First-principles data

Compound & Symmetry & System & Functional & Remark & Result & experiment \\
\hline
CaO$_{5}$SiSn & C2/c & electrons as charge carriers & r²SCAN+SOC & - & Seebeck coefficient at 300 K and a carrier concentration of 1e+18 cm⁻³ -388 μV/K; Seebeck coefficient at 300 K and a carrier concentration of 1e+19 cm⁻³ -199 μV/K; Seebeck coefficient at 300 K and a carrier concentration of 1e+20 cm⁻³ -62 μV/K & - \\
AsGe$_{2}$S$_{2}$ & C2/m & - & HSE06+SOC & - & n$_{i}$ at 300 K 2e+21 per cm³; n$_{i}$ at 600 K 2e+21 per cm³; n$_{i}$ at 900 K 2e+21 per cm³ & - \\
BiSbTe3 & R3m & - & r²SCAN+rVV10 & - & first moment of the normalized bismuth partial phonon density of states 68 cm^-1; first moment of the normalized antimony partial phonon density of states 87 cm^-1; first moment of the normalized tellurium partial phonon density of states 89 cm^-1 & - \\
double perovskite Ba$_{2}$InO$_{6}$Ta & - & - & DFT (r2SCAN) & - & electron-phonon contribution to the band gap temperature coefficient at 300 K (fixed lattice) -0.78 meV/K; zero-point vibrational correction to the bandgap without lattice expansion -572 meV; phonon-induced band gap shift at 300 K (fixed lattice, including zero-point motion) -702 meV & - \\
AgF$_{3}$K & Pnma & - & PBEsol+U & without LO-TO splitting & highest Γ-point phonon frequency 429 cm^-1 & highest zone-centre phonon 464 cm⁻¹ (powder, 123 K, Raman) \\
BaMg(SO4)2 & R-3 & electrons & r²SCAN+SOC & - & maximum S²σ/τ at 300 K 7.5 ×10¹⁰ W/(m K² s); maximum S²σ/τ at 600 K 16 ×10¹⁰ W/(m K² s); maximum S²σ/τ at 900 K 24 ×10¹⁰ W/(m K² s) & - \\
O$_{9}$RhSr$_{3}$Ti$_{2}$ & P$\bar{3}$m1 & - & DFT (r2SCAN) & - & atomic volume 11.9 A^3/atom & - \\
Cu2Ga2Te3S & C2 & holes & r²SCAN+SOC & The undoped crystal's own electrons and holes change the coefficient by 10 μV/K or more up to 10¹⁸ per cm³ at 900 K, and the second set's often at heavier doping and lower temperature too. Those values hang on the gap, and on giving electrons and holes the same relaxation time. r2SCAN usually makes a gap too narrow. HSE06 gives these bands a gap of 1.36 eV & Seebeck coefficient at 900 K and a carrier concentration of 1e+18 cm⁻³ 339 μV/K; Seebeck coefficient at 900 K and a carrier concentration of 1e+19 cm⁻³ 445 μV/K; Seebeck coefficient at 900 K and a carrier concentration of 1e+20 cm⁻³ 264 μV/K; Seebeck coefficient at 900 K and a carrier concentration of 1e+21 cm⁻³ 126 μV/K & - \\
BaInO$_{5}$Ta & C2/c & hole-type charge carriers & HSE06+SOC & - & Seebeck coefficient at 300 K and a carrier concentration of 1e+18 cm⁻³ 695 μV/K; Seebeck coefficient at 300 K and a carrier concentration of 1e+19 cm⁻³ 496 μV/K; Seebeck coefficient at 300 K and a carrier concentration of 1e+20 cm⁻³ 298 μV/K; Seebeck coefficient at 300 K and a carrier concentration of 1e+21 cm⁻³ 109 μV/K & - \\
BaMnF4 & Cmc21 & - & r²SCAN+U & - & gravimetric heat capacity at constant volume (298 K) 0.504 J/(g K) & - \\
β-ITe & - & - & r²SCAN+SOC & The undoped crystal's own electrons and holes change the coefficient by 10 μV/K or more up to 10¹⁸ per cm³ at 600 K and up to 10¹⁹ at 900 K, and the second set's often at heavier doping and lower temperature too. Those values, of which some even have their sign reversed, hang on the gap, and on giving electrons and holes the same relaxation time. r2SCAN usually makes a gap too narrow. HSE06 gives these bands a gap of 1.11 eV & intrinsic conductivity normalised by the relaxation time τ at 600 K 0.0077 ×10¹⁸ per Ω m s; intrinsic conductivity normalised by the relaxation time τ at 900 K 0.15 ×10¹⁸ per Ω m s & - \\
Ba$_{2}$Fe$_{2}$O$_{5}$ & Imma & - & r²SCAN+U and HSE06 & - & highest polar longitudinal optical phonon frequency 810 cm^-1 & - \\